First-principles data

DFT-PBEsol run on orthorhombic AlGaAsP in #25, 3 + 3 superlattice finished: reciprocal of the direction-averaged inverse hole effective mass = 0.221 m0
PBE+D3(BJ) run on trigonal SnZrSSe3 in #156, 1 + 1 superlattice finished: reciprocal of the direction-averaged inverse hole effective mass = 0.510 m0
DFT (LDA) run on tetragonal PbSnCs2Cl6 in #123, 1 + 1 superlattice finished: reciprocal of the direction-averaged inverse hole effective mass = 0.102 m0
DFT (LDA) run on orthorhombic AlGaIn2As2P2 in #25, 2 + 2 superlattice finished: reciprocal of the direction-averaged inverse hole effective mass = 0.135 m0
DFT-PBE run on tetragonal SnZrSrBaO6 in #99, 1 + 1 superlattice finished: reciprocal of the direction-averaged inverse hole effective mass = 1.306 m0
DFT-PBE run on ScTlS2 in R-3m finished: reciprocal of the direction-averaged inverse hole effective mass = 0.331 m0
DFT-PBEsol run on 2H-WSe2 in P63/mmc finished: reciprocal of the direction-averaged inverse hole effective mass = 0.823 m0 [observed: WSe2 (1H monolayer, P63/mmc): hole mass 0.4 m_e (monolayer, doped, scanning SET compressibility)]
DFT-r2SCAN run on trigonal ScYO3 in #164, 2 + 2 superlattice finished: reciprocal of the direction-averaged inverse hole effective mass = 1.259 m0
PBE+D3(BJ) run on orthorhombic SbSI in #62 (remark: doubtful) finished: reciprocal of the direction-averaged inverse hole effective mass = 0.587 m0
DFT-PBEsol run on MgZnSn2Se4 in Pm, 2 + 2 superlattice finished: reciprocal of the direction-averaged inverse hole effective mass = 0.488 m0
DFT-PBEsol run on trigonal GaAlAs2 in #156, 1 + 1 superlattice finished: reciprocal of the direction-averaged inverse hole effective mass = 0.162 m0
DFT-PBEsol run on monoclinic Zn4Se2TeS in #6, 1 + 1 superlattice finished: reciprocal of the direction-averaged inverse hole effective mass = 0.267 m0